DFT results

When ordered Sn₀.₂₅Si₁.₂₅Ge₀.₅C in P3m1 (+1% biaxial strain in the (10-10) plane) is calculated with PET-OMAD-S (machine-learned potential), the mean atomic volume is 14.4 Å3/atom.

We ran PBEsol0 on ordered Sc₀.₅In₀.₅N in P4/mmm and found that its theoretical smallest valence-to-conduction band gap at the same k-point is 2.405 eV.

We ran PBEsol on KScZr2O6 in Pmm2 and found that its first-shell Zr bond distance (max.) is 2.106 Å.

When LaScInN₃ in Imm2 is calculated with PET-OMAD-S (machine-learned potential) (remark: doubtful: it relaxed to a cell whose proportions differ from the given one's by over 8%), the mean atomic volume is 14.9 Å3/atom.

We ran LDA on InBNAs in P3m1 and found that its bulk modulus B0 is 127 GPa.

We ran HSE06 on α-GeTe in R3m (at 1 GPa) and found that its theoretical smallest valence-to-conduction band gap at the same k-point is 0.942 eV.

When a 2D slab of ordered In₀.₅Ga₀.₅S₀.₅Se₀.₅ is calculated with HSE06, the theoretical smallest valence-to-conduction band gap at the same k-point is 2.214 eV.

We ran PBE on ordered Mg₀.₅Zn₀.₅WO₄ in P2 (+3% biaxial strain in the (001) plane, other dimensions held) and found that its electron band mass is 1.53 mₑ.

When HfRuN₂ in P6̄m2 is calculated with PET-OMAD-S (machine-learned potential) (remark: without LO-TO splitting), the highest optical phonon frequency at Γ is 575 cm-1.

We ran PBEsol on L10 NiFe in P4/mmm (+2.4% biaxial strain in the (001) plane) and found that its lattice strain perpendicular to the (001) planes is -2.411 %.

We ran LDA on cubic BAs and found that its mean electronic dielectric constant ε∞ is 9.672, its mean long-wavelength refractive index is 3.110 and its Δn (ne − no) is 0.000. As measured, BAs (F-43m) has a refractive index of 3.04 (at 908 nm, Fabry-Perot interference).

We ran PBEsol on cubic VFeSb and found that its electron band mass is 0.51 mₑ.